DFT results

crystal & space group & case & theory & remark & result & observed \\
\hline
CsK3Br4 & Im-3m & Te substituting for Br, 1 in 16 & GGA-PBE & - & lattice parameter a 8.336 angstrom; mean dopant-site bond length (CN = 8) 3.694 angstrom; lattice volume change on a per-atom basis 1.624 % & - \\
monoclinic ordered BiSbS1.5Te1.5 & Cm, #8 & neutral missing bismuth atom (next to 4 S and 1 Te), 30 atoms/cell & r²SCAN+D3(BJ) & - & computed max. energy gap near EF 0.721 eV; computed electronic gap between occupied and empty levels 0.000 eV & - \\
hexagonal Mn3Sn & P63/mmc, #194 & - & CHGNet 0.3.0 (machine-learned potential) & - & atomic volume 14.9 Å^3/atom & volume = 15.77 Å³/atom (diffraction) \\
Li2SiO3 & Cmc21 & - & rigid-ion Morse (force field) & - & atomic volume 10.0 Å^3/atom & volume = 9.83 Å³/atom (298 K, diffraction) \\
monoclinic ordered In0.5Ga0.25Al0.25As0.75P0.25 & Cm, #8 & (010) surface, 8.2 Å thin film & PBE0@PBE & - & ionization potential 5.86 eV & - \\
In2SbBi & R3m & (11-20) surface, 9.5 Å film & HSE06 hybrid DFT & - & ionization potential 4.63 eV & - \\
Ga2AlP2Sb & P3m1 & Ge substituting for P (next to 1 Al and 3 Ga), 1 in 8 & MACE-MPA-0+D3(BJ) (machine-learned potential) & - & energy of substitution 1.06 eV & - \\
orthorhombic V2Cl & C222, #21 & (001) surface, 5.7 Å thin film & r²SCAN+rVV10 & doubtful: it includes the strain energy of another functional's geometry & surface energy σ 4.42 J m-2 & - \\